First-principles data

| Compound | Space group | Case | Theory | Remark | Conduction band minimum below the vacuum level [eV] | lab value |
|---|---|---|---|---|---|---|
| HfNF | P-1 | (001) surface, 10.6 Å film | DFT (PBE) | - | 3.0 | - |
| rocksalt silver chloride | Fm3̄m | (110) slab, 9.6 Å thick film | DFT (PBEsol) | - | 4.7 | AgCl (Fm-3m): electron affinity 3 eV |
| chalcopyrite BeSnAs2 | I-42d | (110) surface, 4.0 Å film | r2SCAN meta-GGA | - | 4.3 | - |
| zincblende gallium nitride | F4̄3m | (110) slab, 9.7 Å thick film | WC | - | 4.3 | GaN (P63mc): electron affinity 4.1 eV |
| HfO2 | Pca21 | (100) surface, 10.4 Å film | DFT (PBEsol) | - | 3.0 | HfO2 (phase not stated): electron affinity 2.7 eV |
| GeSSe | P3m1 | nanosheet, layer count 1 | PBEsol0 | doubtful | 5.5 | - |
| ordered ZnS₀.₇₅Se₀.₂₅ | Cm | (010) slab, 7.8 Å thick film | r²SCAN+rVV10 | - | 3.6 | - |
| Si₂N₂O (disilicon dinitride oxide) | Cmc2₁ | (110) slab, 14.1 Å thick film | DFT (PBE) | - | 3.0 | - |
| orthorhombic tin selenide | Pnma | nanosheet, 2-layer stack | DFT (PBE) | - | 3.6 | SnSe (orthorhombic (GeS-type, Pnma)): electron affinity 4.03 eV ((100) face, photoemission plus optical absorption) |
| ordered W₀.₅Mo₀.₅SeTe | Pm | nanosheet, layer count 1 | rev-vdW-DF2 | - | 3.8 | - |
| ordered GaP₀.₅Sb₀.₅ | P3m1 | (112̄0) slab, 6.2 Å thick film | DFT (PBEsol) | - | 4.6 | - |
| NaCl-type barium selenide | - | (001) slab, 9.9 Å thick film | WC | - | 2.4 | BaSe (cubic, Fm-3m): electron affinity 0.95 eV (298 K) |
| ordered GaTe₀.₅Se₀.₅ | - | neutral selenium-on-tellurium antisite defect (Se_Te) in a sheet, periodic cell with 36 atoms | DFT-LDA | doubtful | 4.3 | - |
| Na2HgO2 | I4/mmm | (110) surface, 7.4 Å film | PBE0@PBE | - | 2.3 | - |
| ordered AlAs₀.₇₅Sb₀.₂₅ | Cm | (010) slab, 10.4 Å thick film | DFT (PBE) | - | 4.4 | - |
| ordered In₀.₄Al₀.₆As | Imm2 | (100) slab, 6.2 Å thick film | DFT (PBEsol) | - | 4.9 | - |
| ordered Ba₀.₅Ca₀.₅ZrO₃ | Imm2 | (100) slab, 5.9 Å thick film | DFT (PBE) | doubtful: the cells may differ in a second way, such as a distortion that only some of them made, so their differences needn't come from the stated change | 1.5 | - |
| Sn3C2Ge | P3m1 | (11-20) surface, 3.8 Å film | DFT (PBEsol) | - | 4.1 | - |
| beta-InSe | P63/mmc | sheet, 2 layers | r²SCAN+rVV10 | - | 4.4 | InSe (layered, R3m): electron affinity 4.45 eV (few layers) |
| InS (indium monosulfide) | P6₃/mmc | nanosheet, 2-layer stack | HSEsol | - | 4.5 | - |
| MgGeN2 | P3m1 | (11-20) surface, 6.4 Å film | HSE06@PBE | - | 3.6 | - |
| BiI3 | P-31m | sheet, 1 layer | DFT-LDA | - | 4.3 | - |
| In3Al2PAs4 | Cm | (010) surface, 8.4 Å film | HSE03 | - | 3.7 | - |
| CuCl (copper(I) chloride) | - | (110) thin film, ~9 Å thick | PBE+D3(BJ) | - | 4.0 | - |